crystal, symmetry, case, functional, remark, result, measured
Be2 La1 O5 Y1, Cc, -, SevenNet-l3i5 (machine-learned potential), -, average volume per atom 11.1 Å3/atom, -
Co1 Pt1, -, "thin (11-20)-oriented layer, approximately 8 Å thick, {110} in cubic notation", r²SCAN, -, calculated energy gap 0.00 eV, -
Ge1 Pd2 Si1(001) slab, P21, slab thickness = 5.4 Å, r²SCAN, doubtful, work function 4.50 eV, -
2H delafossite copper indium oxide(11-20) slab, -, slab thickness = 8.4 Å, PBEsol+D3, -, calculated lowest direct band-gap energy E_dir 0.214 eV, -
In3GaTe2Se2, C2, "(100) surface, 4.1 Å film", PBEsol, "doubtful: the cells may differ in a second way, such as a distortion that only some of them made, so their differences needn't come from the stated change", calculated energy gap 1.20 eV, -
Ba1 Li4 N2(110) slab, I41/amd, slab thickness = 4.1 Å, PBEsol, -, surface energy σ 1.24 J m-2, -
In3Al2As5, R3m, "(11-20) surface, 4.2 Å film", HSE03, -, electron affinity χ 3.45 eV, -
AlTaO4, I41md, -, PBE, -, cell parameter a 6.534 angstrom; lattice constant c 5.960 angstrom, -
S5 Sn4 Te3, R3m, -, rVV10, -, mean density of states in a window of roughly ±0.4 eV centred on E_F 0.248 states/eV per atom, -
hafnium(IV) selenide (HfSe2), -, "neutral hafnium vacancy (V_Hf) in a sheet, 36-atom cell, Hf-rich growth conditions", r²SCAN, doubtful: it includes the strain energy of another functional's geometry, energy of formation 7.97 eV, -
Al3 Ga2 N1 P4, Cm, -, SevenNet-0 (machine-learned potential), -, elastic Debye temperature θ_D 416.9 K, -
Ge2 Se2 Sn1 Te1(11-20) slab, P3m1, slab thickness = 8.3 Å, PBEsol, -, ionization potential 4.90 eV, -
Al3 In1 N4(11-20) slab, P3m1, slab thickness = 4.8 Å, HSE06@PBE, -, ionization potential 6.08 eV, -
InGaAlAs3, Imm2, "(010) surface, 8.2 Å film", PBEsol, -, electron affinity χ 4.10 eV, -
Mn1 Mo1(010) slab, Cmmm, slab thickness = 6.4 Å, PBE, doubtful, calculated energy gap 0.00 eV, -
In1 Y2(11-20) slab, P63/mmc, slab thickness = 8.0 Å, PBEsol, -, work function 3.63 eV, -
Na2 O2 Pt1, Immm, -, PET-OMAD-S (machine-learned potential), -, average volume per atom 13.6 Å3/atom, volume = 13.71 Å³/atom (diffraction)
In2 Na10 S1 Se7, Pm, -, vdW-DF-cx, -, directional harmonic mean hole mass ⟨1/m_h*⟩⁻¹ 0.543 m_e; alloy formation enthalpy from the P21/m parent compounds Na5InS4 and Na5InSe4 -0.246 meV/atom, -
Mo1 S4 Ta1, P-6m2, "chlorine dopant on a sulfur site (Cl_S) (next to 3 Mo), x_Cl = 25%", r2SCAN+rVV10, -, mean density of states in a window of roughly ±0.4 eV centred on E_F 0.711 states/eV per atom, -
Al1 Ga2 N3, P3m1, "neutral aluminum vacancy (V_Al) (site 2 of 2), supercell size: 48 atoms, reference: pure elements", PBEsol, doubtful, energy of formation 9.22 eV, -
Si2 Ti1 Zr1(100) slab, Pmn21, slab thickness = 7.5 Å, LDA, doubtful: it includes the strain energy of another functional's geometry, surface energy σ 2.23 J m-2, -
aluminum trihydride (AlH3), Pnnm, "(010) facet, slab thickness = 7.3 Å", PBE, "doubtful: the cells may differ in a second way, such as a distortion that only some of them made, so their differences needn't come from the stated change", ionization potential 7.06 eV, -
Pt1 S1 Se1, P3m1, -, PBEsol, -, ⟨v_F⟩ 3.535 10⁵ m/s, -
Al2 Ga3 N6 Sc1, Cm, "carbon dopant on a nitrogen site (C_N) (next to 2 Ga and 2 Sc), x_C = 8.33%", HSE06, -, calculated highest occupied to lowest unoccupied eigenvalue gap 1.795 eV; total spin moment per cell 1 Bohr magnetons; maximum spin magnetic moment on a single atom 0.384 Bohr magnetons, -
four-layer hexagonal barium ruthenium trioxide, -, "zirconium dopant on a ruthenium site (Zr_Ru), sublattice concentration 1/8", r²SCAN, doubtful: it includes the strain energy of another functional's geometry, substitutional energy -7.10 eV, -
Mn5 O8, C2/m, "neutral interstitial hydrogen atom (H_i), 26-site supercell", PBE, doubtful: this method may have relaxed the cell to another structure than the given one, largest host-atom relaxation distance 0.299 angstrom, -
MgSiP2, Pna21, -, LDA, -, calculated lowest direct band-gap energy E_dir 1.773 eV, "MgSiP2 (chalcopyrite, I-42d): band gap = 2.34 eV (UV-vis-NIR transmittance)"
Ba2TiNbO6, P4/mmm, -, LDA, doubtful: it includes the strain energy of another functional's geometry, ΔH_f -3.38 eV atom⁻¹, -
Cd1 Mg1 O4 Zn2, P3m1, "neutral magnesium vacancy (V_Mg), 32-site supercell", PBEsol, "doubtful: the moment doesn't fit the electron count, so bands are partly filled on this k-mesh", total spin moment per cell 1.751 Bohr magnetons; maximum spin magnetic moment on a single atom 0.290 Bohr magnetons, -
S2 Se1 Sn2 Te1, P3m1, "bismuth dopant on a tin site (Bi_Sn) (next to 3 Se and 3 Te), -0.75% biaxial strain in the (0001) plane (indexed on the ordered cell), 25% Bi doping", PBE+D3(BJ), -, mean density of states in a window of roughly ±0.4 eV centred on E_F 0.308 states/eV per atom, -
MoO3, P4/nmm, -, PBEsol, -, ρ_calc 4.268 g/cm3; avg. NN distance r_NN 1.802 angstrom; cell parameter a 5.266 angstrom; lattice constant c 4.039 angstrom; mean bond length at the Mo site for 6-fold coordination 1.933 angstrom, "MoO3 (orthorhombic, Pnma): density = 4.69 g/cm³"
NbCo2SbS2, Pmn21, -, PBEsol, -, cell parameter a 3.625 angstrom; lattice parameter b 9.300 angstrom; lattice constant c 5.657 angstrom, -